| Compound | Symmetry | Case | Method | Remark | Calculated band gap [eV] | lab value |
|---|---|---|---|---|---|---|
| B3 MgSe | - | (1 1 0) face, 8.4 Å thick film | PBE+D3(BJ)+SOC | - | 2.78 | bulk MgSe (zinc blende, F-43m): band gap 4.05 eV (300 K) |
| MgTa2O6 | P42/mnm, tetragonal | - | DFT (PBEsol) | - | 2.97 | band gap 4.28 eV (absorption edge in optical transmission) |
| CdNiSe2 | R3m, rhombohedral | (11-20) face, 6.1 Å thick film | DFT (PBE) | - | 0.00 | - |
| β-Ge3N4 | - | (0001) face, 6.2 Å thick film | HSE06@PBE | - | 2.31 | - |
| Al2PSb | R3m | - | hybrid DFT (HSE06) | - | 1.11 | - |
| Mg6SiSn2 | Immm | (001) surface, 7.0 Å film | DFT (PBEsol) | - | 0.00 | - |
| Te | P3121 | (0001) surface, 11.9 Å film | HSEsol | doubtful: the step to a band edge, which was taken from another method's bands, may not hold here | 0.00 | bulk Te (P3121): band gap 0.33 eV |
| Ge4H | - | sheet, Cl substitution at the outermost H sites | DFT (PBEsol) | - | 0.19 | - |
| Hg2ZnTe3 | Imm2, orthorhombic | (0 1 0) face, 13.7 Å thick film | hybrid DFT (HSE06) | - | 1.19 | - |
| HfZr3 | P63/mmc, hexagonal | - | DFT (PBE) | - | 0.00 | - |
| Mn2RuGe | F-43m, cubic | - | DFT (PBEsol) | doubtful | 0.00 | - |
| anatase HfO2 | - | (1 1 0) face, 7.1 Å thick film | HSE06@PBE | - | 5.01 | bulk HfO2 (P21/c): band gap 5.9 eV |
| Ag2CO3 | P63/mmc, hexagonal | - | PBEsol+D3 | - | 0.67 | Ag2CO3 (monoclinic, P21/m): band gap 2.5 eV |
| WMo2CrN4 | P-3m1, trigonal | - | DFT-LDA | - | 0.00 | - |
| In2GaAlP4 | Cm, monoclinic | - | BLYP | - | 1.17 | Al0.25Ga0.25In0.5P (alloy, F-43m): band gap 2.25 eV (disordered alloy, at direct-indirect crossover composition) |
| TiSiN2O | Cm | - | hybrid DFT (HSE06) | - | 3.40 | - |
| BeMgO2 | P3m1, trigonal | - | DFT-LDA | - | 4.43 | - |
| SiS2 | P42/nmc, tetragonal | sheet, 3-layer | r2SCAN+D3(BJ) | - | 1.97 | - |
| W3MoSi8 | Cmmm, orthorhombic | - | vdW-DF-cx | - | 0.00 | - |
| Si3GeSn2 | P3m1, trigonal | (11-20) face, hydrogen-terminated film, 4.1 Å thick | WC | - | 1.98 | - |
| Hg2SeTe | P3m1, trigonal | (11-20) face, 9.1 Å thick film | HSEsol | - | 1.29 | - |
| Cs2YAgF6 | Fm-3m, cubic | - | HSE06+D3(BJ) | - | 5.32 | - |
| BaCoMnGe2 | Fdd2, orthorhombic | (0 1 0) face, 5.3 Å thick film | PW91 | - | 0.00 | - |
| InAlSb2 | P3m1, trigonal | - | rSCAN | - | 0.80 | - |
| PbSO3 | P21/m | - | DFT-LDA | - | 3.22 | - |
| ScAgSn | P-62m | - | DFT (PBE) | - | 0.00 | - |
| AlBN2 | Pmc21 | (010) surface, 15.1 Å film | DFT (PBE) | - | 2.12 | - |
| InScO3 | C2/m, monoclinic | - | DFT-LDA | - | 2.78 | - |
| ZrO2 | - | (101) film, ≈15 Å thick, O → Se substitution at the outermost O sites | DFT (PBEsol) | - | 1.25 | - |
| Zr3MoN4 | P-6m2 | - | DFT (PBE) | - | 0.00 | - |
| InAl2N3 | Cmc21 | - | HSE06@PBE | - | 2.68 | - |
| GeSiO4 | C2221, orthorhombic | - | DFT (PBEsol) | - | 4.34 | - |